formula, space group, case, observed, method, remark, volume [Å³/atom]
chalcopyrite CdSnP2, -, +1.5% biaxial strain parallel to (001), -, DFT-r2SCAN, -, 25.8
Ge3Bi2Te6, #160, at a pressure of 6 GPa, Ge3Bi2Te6 (R3m) at ambient pressure: volume 28.37 Å³/atom (diffraction), optPBE-vdW, -, 28.1
Ga2B2P3Sb, R3m, -, -, DFT-r2SCAN, -, 17.6
C22H8NiO6S12, #14, at a pressure of 1.5 GPa, "C22H8NiO6S12 (P21/c) at ambient pressure: volume 14.38 Å³/atom (290 K, diffraction)", DFT (LDA), doubtful: the cell isn't fully relaxed, 12.1
Ca3LaRh4Sn8, #8, at a pressure of 3 GPa, -, HISS, -, 21.4
4H-Ge, -, -, "Ge (Fd-3m): volume 22.64 Å³/atom (298 K, diffraction)", GFN1-xTB (tight binding), -, 24.3
C8H8N4O2, #14, at a pressure of 1 GPa, "C8H8N4O2 (P21/c) at ambient pressure: volume 8.95 Å³/atom (100 K, diffraction)", r2SCAN+D3(BJ), -, 8.2
TiRhPtCu, #47, at a pressure of 1.5 GPa, -, PET-OMat-S (machine-learned potential), -, 14.0
β-Li3TaO4, #15, -1% uniaxial deformation along [001], "unstrained Li3TaO4 (C2/c): volume 9.43 Å³/atom (293 K, diffraction)", DFT-PBEsol, -, 9.2
Cd3Hg2Se2Te3, #8, -0.8% biaxial strain parallel to (001), -, MACE-MPA-0 (machine-learned potential), -, 34.1
Ca2RuRhO6, C2/m, -, -, DFT-PBEsol, -, 10.9
AgHgInTe3, Cc, -, -, DFT-PBEsol, -, 33.6
V7Ni, I4/mmm, -, -, r2SCAN+rVV10, -, 12.7
Mg3Al, #139, -, -, EAM (force field), -, 21.0
HfMoW2Si4, Pmmm, -, -, r2SCAN+SOC, -, 15.0
MoIrSi, P-62m, -, -, OFR2, -, 14.1